DFT results

Crystal, Symmetry, Method, Remark, Result, expt.
Co2NiInSn2, Cmmm, r²SCAN, -, largest site-resolved magnetic moment 1.18 μB; Js 0.00 T; magnitude of the spin polarisation P at the Fermi energy 0.00 %; min(E_non-FM) − EFM -30 meV per magnetic atom, -
Mg15CoO16, P4/mmm, r2SCAN+U, -, largest site-resolved magnetic moment 2.57 μB; Js 0.00 T; min(E_non-FM) − EFM -68 meV per magnetic atom, -
Hf2MoO6, Pbcn, r2SCAN+U, the magnetic order is undecided, largest site-resolved magnetic moment 1.13 μB; Js 0.21 T; min(E_non-FM) − EFM 0.0 meV per magnetic atom, -
ThCr2Si2-type RbCo2Se2, I4/mmm, r²SCAN, -, largest site-resolved magnetic moment 2.08 μB; Js 0.00 T; min(E_non-FM) − EFM -8 meV per magnetic atom, "ordered moment 0.59 μB (single crystal, for Co, SQUID-VSM magnetisation)"